DFT results

Ag₂Al (Cm), (0 1 0) surface plane, 8.7 Å thick; r2SCAN (remark: doubtful); near-Fermi-level density of states (DOS, window half-width ≈ 0.2 eV) 0.296 states/eV per atom
AlBiSe, sheet; LDA; electron affinity 3.61 eV
NbSe2 (P63/mmc), Bi substituting for Se (site 2 of 2), 1 in 32; PET-MAD-S 1.6 (machine-learned potential) (remark: doubtful: it includes the strain energy of another functional's geometry); substitutional energy 2.06 eV
Mg2ZnO3 (P42/mmc), Li substituting for Zn, 1 in 4; r2SCAN; a 5.551 Å; length of lattice vector c 5.578 Å; mean distance between the dopant and its 4 nearest neighbours 2.010 Å; atomic volume change ΔΩ/Ω0 -0.899 %
MnFeS₂ (P4̄m2), ultrathin sheet, layer number N = 1; r2SCAN+D3(BJ); total magnetic moment per atom 1.87 μ_B/atom
Cr₄SnS₈ (F4̄3m); PBEsol+DMFT; maximum dynamically screened moment of a d shell in the paramagnetic state 3.066 μB; max. d-shell μ_inst 3.290 μB
1T-PtSe2 (P-3m1), Au substituting for Pt, 1 in 9; r2SCAN+D3(BJ); a 3.761 Å; length of lattice vector c 5.029 Å; mean distance between the dopant and its 6 nearest neighbours 2.614 Å; atomic volume change ΔΩ/Ω0 -2.257 %
SrPtTeO₆ (P312), neutral Xeᵢ, supercell size: 27 atoms; HISS; theoretical largest gap near EF 4.082 eV; theoretical E_gap (HOMO-LUMO) 4.082 eV
TiO₂(B) (C2/m), Zr_Ti (6-fold site), on 1 of 12 sublattice sites; PBEsol; substitutional energy -0.73 eV
AgAu₃Hg₄Se₃S (P1); r2SCANh; theoretical band gap Eg 0.96 eV
ordered GeTe₀.₂₅Se₀.₇₅ (Pm3̄m); HSE06 (remark: doubtful: it includes the strain energy of another functional's geometry); energy relative to the composition-weighted average of GeTe and GeSe in their Fm3̄m forms 10.90 meV/atom
Sc₂ZrPd (P4/mmm), (1 1 0) surface plane, 4.6 Å thick; HISS; near-Fermi-level density of states (DOS, window half-width ≈ 0.2 eV) 0.965 states/eV per atom
MgScIrNi (F4̄3m), (1 1 0) surface plane, 4.4 Å thick; PBEsol; near-Fermi-level density of states (DOS, window half-width ≈ 0.2 eV) 0.458 states/eV per atom
KZrSe2F (P21/m), S substituting for Se (5-fold site), 1 in 16; HSE06; theoretical largest gap near EF 1.992 eV; theoretical E_gap (HOMO-LUMO) 1.992 eV
low quartz (SiO₂); r2SCAN; elastic stiffness coefficient c44 59.43 GPa; longitudinal wave velocity of the polycrystalline aggregate 6.090 km s⁻¹; transverse sound velocity vt of the polycrystalline aggregate 4.109 km s⁻¹; Debye characteristic temperature from elastic data 572.9 K; vs observed: C44 = 58.2 GPa (α quartz, single crystal), longitudinal speed of sound = 5970 m/s (quartz, mean over crystal orientations), transverse speed of sound = 4.05 km/s (from the elastic constants, on a single crystal), Debye temperature = 602 K (hexagonal, from elastic constants, from elastic data)
InSbSSe₂ (P3m1), ultrathin sheet, 3-layer-thick film; r2SCAN+D3(BJ); ⟨dNN⟩ 2.730 Å; thickness excluding van der Waals radii 25.23 Å; average layer spacing d_avg 9.431 Å
Co₂Ni₃Cu₂ (I4mm), (1 0 0) surface plane, 4.9 Å thick; EAM (force field); E_surf 1.88 J/m2
Hf₂FeNi₆ (C2/m); r2SCAN; E_form -0.39 eV/atom
marcasite-type OsTe₂, (1 0 0) surface plane, 10.5 Å thick; HSE06 (remark: doubtful); WF 4.64 eV
NaIBr₂ (P6₃/mmc), (112̄0) surface plane, 4.6 Å thick; LDA (remark: doubtful: it includes the strain energy of another functional's geometry); E_surf 0.16 J/m2
AgCoF4 (P2/m), Ni substituting for Co, 1 in 4; r2SCAN; total spin magnetic moment of the cell 2.999 μB; maximum local spin moment 3.124 μB
Ti₄CoCu₃ (I4mm); r2SCAN+rVV10; mean atomic volume 13.7 Å³/atom
HgSnBi₂ (Fm3̄m), Ga_Sn, on 1 of 8 sublattice sites; optPBE-vdW (remark: doubtful: it includes the strain energy of another functional's geometry); substitutional energy 0.08 eV
AuSnSb (P2₁3); PBEsol; E_form -0.15 eV/atom